DD-PBE0 run on ordered AlP₀.₇₅As₀.₂₅ in Amm2, neutral P vacancy (site 1 of 4), 32-atom host supercell (remark: doubtful: a hybrid seldom loses a moment, so this one has probably kept a false state from its start) finished: calculated widest gap near the Fermi level = 1.244 eV, calculated gap between filled and empty levels = 0.000 eV, net spin moment of the cell = 0.000 μB, largest spin moment on one atom = 0.000 μB
r2SCAN meta-GGA run on Al₇P₄As₂Sb in R3m, neutral P vacancy (site 3 of 4), 56-atom host supercell finished: mean outward shift of the defect site's first shell of neighbours = -0.212 Å, largest shift of a host atom = 0.443 Å
r2SCAN+D3(BJ) run on NaSrVF₆ in P312, neutral F vacancy, 27-atom host supercell finished: net spin moment of the cell = 7 μB, largest spin moment on one atom = 2.069 μB
DFT-LDA run on ScRhCu₂ in I4/mmm finished: energy of formation = -0.5 eV per atom
PBEsol+DMFT run on NiCN2 in Cmcm finished: largest lasting moment of a d shell in the paramagnet = 1.707 μB, largest instantaneous moment of a d shell = 1.794 μB
r2SCAN+D3(BJ) run on CuH6N2Br in C2/c finished: lattice constant a = 6.685 Å, lattice constant b = 12.65 Å, lattice constant c = 5.652 Å, β of the conventional cell = 114.1 ° [expt.: a = 6.602, b = 12.879, c = 5.861 Å (single crystal, 100 K, single-crystal diffraction, on the paper's own axes)]
AM05 run on ordered Ba₀.₅Ca₀.₅Au in P4/mmm finished: density of states within about 0.2 eV of the Fermi level = 0.662 states/eV per atom, mean Fermi velocity = 5.209 10⁵ m/s
evGW@r2SCAN run on Ca₄PdO₆ in R3̄c finished: calculated widest gap near the Fermi level = 4.516 eV, calculated gap between filled and empty levels = 4.516 eV
r2SCAN meta-GGA run on Sr₂CoReO₆ in P2₁/c, neutral Re vacancy, 40-atom host supercell (remark: not the ground state) finished: mean outward shift of the defect site's first shell of neighbours = 0.296 Å, largest shift of a host atom = 0.405 Å
GGA-PBEsol run on Y₃TaO₇ in P1̄, P-for-O substitution (site 1 of 7), 1-in-28 replacement (remark: doubtful) finished: calculated widest gap near the Fermi level = 1.643 eV
HSE06 hybrid DFT run on KMgAgS₂ in P2/c, neutral Xe interstitial defect, 40-atom host supercell finished: largest shift of a host atom = 3.062 Å
r2SCAN meta-GGA run on AuCu₂Sn₃ in P3̄m1, In-for-Sn substitution (site 2 of 3), 1-in-18 replacement finished: density of states within about 0.4 eV of the Fermi level = 0.316 states/eV per atom